DFT results

compound, symmetry, case, expt., theory, remark, ΔH_f [eV/atom]
rhombohedral In2PSb, R3m, -, -, PBEsol, -, -0.08
hexagonal ReTe4W, P-6m2, -, -, r2SCAN+rVV10, -, 0.05
monoclinic Fe2O7Sc3, Cm, -, -, PBE+U, -, -2.94
orthorhombic AlGa7Sb8, Pmm2, -, -, LDA, -, -0.15
hexagonal MoS4Ta, P-6m2, -, -, r2SCAN+D3(BJ), -, -1.16
Bi2GeSeTe3, -, isolated sheet, -, PBEsol, -, -0.19
monoclinic AgCuGeSe3, Cm, -, -, revTPSS, doubtful: it includes the strain energy of another functional's geometry, -0.12
monoclinic AlAs4Ga4P, Cm, -, -, PBEsol, -, -0.35
WGe2, I4/mmm, -, -, PET-OMAD-S (machine-learned potential), -, -0.03
trigonal MoNbSSe3, P3m1, -, -, PBE+D3(BJ), -, -0.82
Ta2P3, Pnma, -, -, PBEsol, -, -0.65
GdYFe2O6, Pmc21, -, -, PBE+U, -, -2.86
K2Ge2Cl3Br3, P-4m2, -, -, SevenNet-l3i5 (machine-learned potential), -, -1.21
trigonal GaIn2Sb3, P3m1, -, -, RPBE, -, -0.17
trigonal Mg3S4Zn, P3m1, -, -, r2SCAN, -, -1.48
tetragonal AgLaO7Ta2, I-4m2, -, -, r2SCAN, -, -2.88
HFeO2, Pmn21, -, "HFeO2 (Pnma): formation enthalpy = -560.8 kJ/mol (powder, 298.15 K, acid-solution calorimetry)", LDA, -, -1.55
tetragonal Al8Co4Y, I4/mmm, -, -, RPBE, doubtful: it includes the strain energy of another functional's geometry, -0.49
tetragonal CaS3Sn, P4mm, -, -, SevenNet-0 (machine-learned potential), -, -0.89
tetragonal indium tantalate, P-4m2, -, -, PBEsol, -, -2.33
trigonal ReS3SeTi, P3m1, -, -, PBE+D3(BJ), -, -0.76
Ni8GeSi3, Pm, -, -, RPBE, doubtful: it includes the strain energy of another functional's geometry, -0.43
cubic AgLi2Sn, Fm-3m, -, -, LDA, -, -0.36
Ta3CN2, P-3m1, -, -, MACE-MPA-0 (machine-learned potential), -, -0.78
tetragonal lithium tantalate, P4/mbm, -, "LiTaO3 (rhombohedral, R3c): formation enthalpy = -1416 kJ/mol (powder, 298 K, oxide melt solution calorimetry with thermochemical cycle)", PBEsol, -, -2.70
monoclinic Nb3Zr5, Pm, -, -, PBEsol, doubtful: it includes the strain energy of another functional's geometry, 0.17
Pd3V2Sb4, P63/mmc, -, -, PBE, -, -0.30
Pd2Se3S, P21, -, -, LDA, doubtful: it includes the strain energy of another functional's geometry, -0.24
rhombohedral C3Ti4, R3m, -, -, MACE-MPA-0 (machine-learned potential), -, -0.79
orthorhombic B2InN2P, Amm2, -, -, r2SCAN+rVV10, -, -0.06
tetragonal Na4O4Ta, I4/m, -, -, PBE, -, -1.84
TaNbP2, P1, -, -, r2SCAN, -, -1.06